First-principles data

Cu2GaAl2 (space group P3m1, #156) by rev-vdW-DF2 → N(E) within ~0.2 eV of E_F 0.320 states/eV per atom
Te (space group Pm-3m, #221), neutral monovacancy (V(Te)), 32-atom cell, from the pure elements by DFT (PBE) → defect formation energy 0.35 eV [observed: Te (P3121): vacancy formation energy = 0.8 eV (single crystal, approximate, from quenched-in acceptor concentration attributed to vacancies, quenching)]
chalcopyrite AgInTe2 by DFT (r2SCAN) → lattice constant a 6.519 Å, unit cell dimension c 12.84 Å [observed: a = 6.42, c = 12.59 Å (chalcopyrite, 298 K)]
Ga5PAs4 (space group R3m, #160), Sn on the P site (Sn(P)), 1 in 4 by DFT (LDA) → calculated energy gap between occupied and unoccupied states 0.000 eV
Hf2CN (space group P-3m1, #164), (10-10) surface plane, 10.9 Å film by DFT (PBEsol) → calculated E_gap 0.00 eV
Cs3TeH (space group Pm-3m, #221) by DFT (PBEsol) → largest normal-mode wavenumber at the simulation cell's Brillouin-zone center 774.3 cm⁻¹
NiIn4 (space group Ccce, #68), (110) surface plane, 8.2 Å film by DFT (PBEsol) → mean distance to the closest neighbouring atom 2.508 Å, z_max − z_min of the slab's atomic positions 6.189 Å, minimum nearest-neighbour distance 2.479 Å
ZrSe2 (space group P21/c), As substituting for Se (4-fold site), 1 in 16 by DFT (LDA) (remark: doubtful: it includes the strain energy of another functional's geometry) → ΔE_sub 1.67 eV
wolframite-type ScTaO4, (010) surface plane, 11.4 Å film by r²SCAN+rVV10 (remark: doubtful: it includes the strain energy of another functional's geometry) → surface energy σ 1.25 J/m²
Cd4ZnTe5 (space group Imm2, #44) by HSE06@PBE → calculated direct band gap 1.325 eV [observed: Cd0.8Zn0.2Te (alloy, F-43m): optical gap = 1.57 eV (300 K, transmission cut-on energy, optical transmission)]
WMoTe4, Sb on the Te site (Sb(Te)) (next to 2 Mo and 1 W) in a sheet, 1 in 24 by DFT (r2SCAN) → lattice constant a 3.557 Å, lattice parameter b 6.162 Å, vertical height h between the lowest and highest atoms 3.712 Å, average distance from the impurity site to the 3 nearest atoms 2.771 Å, ΔA_atom/A_atom -0.293 %
Mg2ZnO3 (space group Immm, #71), (001) surface plane, 13.6 Å film by DFT (PBE) → mean distance to the closest neighbouring atom 2.076 Å, z_max − z_min of the slab's atomic positions 12.09 Å, minimum nearest-neighbour distance 2.009 Å
YTi2Si2 (space group P-3m1, #164) by DFT (PBEsol) → total magnetic moment per atom 0.33 μB/atom
KVH3 (space group Pm-3m, #221), Cr on the vanadium site (Cr(V)), 1 in 8 by DFT (PBEsol) → total spin magnetic moment of the cell 1 μ_B, maximum local spin moment 3.338 μ_B
CoAgIr (space group Imm2), (100) surface, 6.7 Å film by DFT (PBE) → work function Φ 3.96 eV
beta-TaNO, (001) surface plane, 7.7 Å film by DFT (PBE) → calculated E_gap 1.92 eV [observed: bulk TaNO (P21/c): band gap = 2.4 eV (powder, diffuse reflectance)]
CuPt-ordered AlGaAs2, (11-20) surface plane, 12.2 Å film by DFT (PBE) → E_vac − E_VBM 5.13 eV
SiO2 (space group I41/amd, #141), (100) surface plane, 5.3 Å film by PBE+D3 (remark: doubtful: it includes the strain energy of another functional's geometry) → surface energy σ 1.47 J/m² [observed: SiO2 (phase not stated): mean surface energy = 0.287 J/m² (surface free energy in vacuo)]
SrBiS2F (space group P4/nmm, #129), two-dimensional structure, 1 layer by r²SCAN+D3(BJ) → calculated E_gap 1.13 eV [observed: SrBiS2F (P4/nmm): optical gap = 1.07 eV (at an unstated temperature, by optical absorption, on a powder)]
Y2O3 (space group R-3c, #167), (0001) surface plane, 10.1 Å film by DFT (PBE) → calculated direct band gap 2.416 eV [observed: bulk Y2O3 (bixbyite, Ia-3): band gap = 5.5 eV]
Ga2Cu, (110)-oriented slab, about 10 Å thick by PW91 → work function Φ 4.46 eV
Hf3ZrO8 (space group Pmm2), In substituting for Hf (site 2 of 2), 1 in 6 by r²SCAN+rVV10 (remark: doubtful) → total spin magnetic moment of the cell 0.021 μ_B, maximum local spin moment 0.003 μ_B
epsilon-Ti2N (space group P42/mnm, #136) by PET-MAD-S 1.6 (machine-learned potential) → formation energy per atom -1.50 eV per atom [observed: formation enthalpy = -397.4 kJ/mol (handbook value quoted as experimental)]
rock-salt LaSb (space group Fm-3m, #225), neutral La vacancy (V(La)), 32-atom cell by DFT (r2SCAN) → N(E) within ~0.4 eV of E_F 0.341 states/eV per atom
VS2 (space group P-3m1), sheet, 2 layers by DFT (LDA) → work function Φ 5.76 eV
S-MgCuAl2, (001) surface plane, 7.0 Å film by DFT (LDA) → N(E) within ~0.2 eV of E_F 0.393 states/eV per atom
InGaSe2 (space group P3m1), sheet, 1 layer by DFT (LDA) (remark: doubtful) → electron affinity (EA) 4.48 eV
Re3WS4Se4 (space group P-6m2) by PBE+D3(BJ) → N(E) within ~0.4 eV of E_F 0.575 states/eV per atom, spin polarisation in the vicinity of the Fermi level 3.29 %, maximum local spin moment 0.183 μ_B
Ca4P2O (space group I4/mmm, #139), (100) surface plane, 6.7 Å film by MACE-MPA-0 (machine-learned potential) → surface energy σ 0.82 J/m²
fluorite-type CoSi2 (space group Fm-3m, #225), (111) surface plane, 15.3 Å film by optB88-vdW → work function Φ 5.28 eV [observed: CoSi2 (Fm-3m): work function = 4.4 eV]
KZnBi (space group P4/nmm, #129), (100) surface plane, 4.7 Å film by MACE-MPA-0 (machine-learned potential) → surface energy σ 0.26 J/m²
GeSb2Se2Te2 (space group R-3m, #166), As on the Se site (As(Se)), 1 in 8 by DFT (PBEsol) → lattice constant a 4.124 Å, unit cell dimension c 37.69 Å, average distance from the impurity site to the 6 nearest atoms 2.880 Å, change in average atomic volume -0.086 %